Computed values

According to DFT (r2SCAN), InZnGaO4 in R3m, no. 160 has a calculated widest gap near the Fermi level of 1.766 eV and a calculated gap between filled and empty levels of 1.766 eV. Measurements on InZnGaO4 (R-3m) find a band gap of 3.5 eV (single crystal).
According to HSEsol, beta-silicon nitride in P63/m, no. 176 has a calculated widest gap near the Fermi level of 5.612 eV and a calculated gap between filled and empty levels of 5.612 eV. Measurements on Si3N4 (amorphous) find a band gap of 5.0 eV (298 K).
At the AM05 level, the W_Ta defect in AlTaO4 (aluminum tantalate) in Cmmm, no. 65 (sublattice concentration 1/4) shows a calculated widest gap near the Fermi level of 1.082 eV and a calculated gap between filled and empty levels of 0.029 eV.
According to r2SCAN+rVV10, the Va_Zn⁰ defect (site 4 of 6) in ordered ZnS0.5Se0.5 in P3m1, no. 156 (cell size N_atoms = 48) has a calculated widest gap near the Fermi level of 2.039 eV and a calculated gap between filled and empty levels of 0.000 eV.
According to hybrid DFT (HSE06), Al6As2PSb3 in P31m, no. 157 has a calculated widest gap near the Fermi level of 1.124 eV and a calculated gap between filled and empty levels of 1.124 eV.
According to GFN1-xTB (tight binding), the C_Ge defect (site 5 of 6) in ordered Ge0.375Si0.625 in R3m, no. 160 (sublattice concentration 1/18) has a calculated widest gap near the Fermi level of 0.348 eV and a calculated gap between filled and empty levels of 0.348 eV.
According to HSE06@PBE, CaS (calcium sulfide) in I4/mmm, no. 139 (ε_biaxial = -1.5%, strain plane (001)) has a calculated widest gap near the Fermi level of 3.525 eV and a calculated gap between filled and empty levels of 3.525 eV. When unstrained CaS (Fm-3m) is measured, the band gap is 4.41 eV.
According to DFT (PBEsol), TiO2 (titanium dioxide) in I41/amd, no. 141 (ε_biaxial = +2.4%, strain plane (001)) has a calculated widest gap near the Fermi level of 3.160 eV and a calculated gap between filled and empty levels of 3.160 eV. Experiment gives unstrained TiO2 (phase not stated) a band gap of 3.2 eV (pure).
According to r2SCAN+rVV10, the P_Se defect in MoSeTe in P-6m2, no. 187 (sublattice concentration 1/8) has a calculated widest gap near the Fermi level of 0.224 eV and a calculated gap between filled and empty levels of 0.000 eV.
At the DFT (PBE) level, Zr substituting for Ti in TiSiO4 in C2 (1 in 6) shows a calculated widest gap near the Fermi level of 3.821 eV and a calculated gap between filled and empty levels of 3.821 eV.
According to revPBE, Ga5PAs4 in I-4 has a calculated widest gap near the Fermi level of 0.555 eV and a calculated gap between filled and empty levels of 0.555 eV. In the lab, GaP0.2As0.8 (alloy, F-43m) shows a band gap of 1.67 eV (polycrystal, 1e+17 carriers per cm³, 300 K, direct, electroreflectance).
According to rev-vdW-DF2, the N_S defect in Sn2SH2 in C2/m, no. 12 (sublattice concentration 1/6) has a calculated widest gap near the Fermi level of 0.326 eV and a calculated gap between filled and empty levels of 0.000 eV.
At the DFT (PBE) level, anti-Ruddlesden-Popper Ca4P2O shows a calculated widest gap near the Fermi level of 1.283 eV and a calculated gap between filled and empty levels of 1.283 eV.
According to HSEsol, the N_O defect in SnOS in P213, no. 198 (sublattice concentration 1/16) has a calculated widest gap near the Fermi level of 0.490 eV, a calculated gap between filled and empty levels of 0.490 eV, a net spin moment of the cell of 1 μB and a largest spin moment on one atom of 0.702 μB.
At the PBE0 level, a neutral Mg vacancy in chalcopyrite MgSiN2 in I-42d (32-atom cell) shows a calculated widest gap near the Fermi level of 2.405 eV, a calculated gap between filled and empty levels of 1.864 eV, a net spin moment of the cell of 2 μB and a largest spin moment on one atom of 0.342 μB. As measured, undoped MgSiN2 (wurtzite-type superstructure, orthorhombic, Pna21) has a band gap of 5.6 eV (powder, X-ray absorption and emission spectroscopy).
At the r2SCAN+rVV10 level, the In_Sn defect (8-fold site) in Sn2Ge2SeTe3 in Pm, no. 6 (sublattice concentration 1/8) shows a calculated widest gap near the Fermi level of 0.386 eV and a calculated gap between filled and empty levels of 0.000 eV.
At the DFT-LDA level, the Sc_In⁰ defect in InScYN3 in P3m1, no. 156 (cell size N_atoms = 24) shows a calculated widest gap near the Fermi level of 0.844 eV and a calculated gap between filled and empty levels of 0.844 eV.
According to DFT (PBE), In2LaN3 in P-3m1, no. 164 has a calculated widest gap near the Fermi level of 0.401 eV and a calculated gap between filled and empty levels of 0.401 eV.
According to HSE03, the Sb_Pd defect in K2PdBr4 (potassium tetrabromopalladate(II)) in P4/mmm, no. 123 (dopant: Sb, 12.5%) (remark: doubtful) has a calculated widest gap near the Fermi level of 1.107 eV. When undoped K2PdBr4 (P4/mmm) is measured, the optical gap is 1.82 eV (single crystal, 8 K, optical absorption).
At the DFT-LDA level, the Ge_Al defect in AlFeBi2O6 in R3, no. 146 (sublattice concentration 1/4) shows a calculated widest gap near the Fermi level of 0.603 eV and a calculated gap between filled and empty levels of 0.000 eV.
According to HSE06@PBE, the Si_Ge⁰ defect in GeSi2O6 in C2, no. 5 (cell size N_atoms = 36) has a calculated widest gap near the Fermi level of 6.846 eV and a calculated gap between filled and empty levels of 6.846 eV.
According to r2SCAN+D3(BJ), InAlHgS2Se2 in C2, no. 5 has a calculated widest gap near the Fermi level of 1.655 eV and a calculated gap between filled and empty levels of 1.655 eV.
At the hybrid DFT (HSE06) level, the Va_As⁰ defect in ordered AlP0.6As0.4 in I-4m2, no. 119 (cell size N_atoms = 50) (remark: doubtful) shows a calculated widest gap near the Fermi level of 0.803 eV.
According to hybrid DFT (HSE06), the Mg_Cd⁰ defect in ZnCdMg2O4 in P3m1, no. 156 (cell size N_atoms = 32) has a calculated widest gap near the Fermi level of 2.900 eV and a calculated gap between filled and empty levels of 2.900 eV.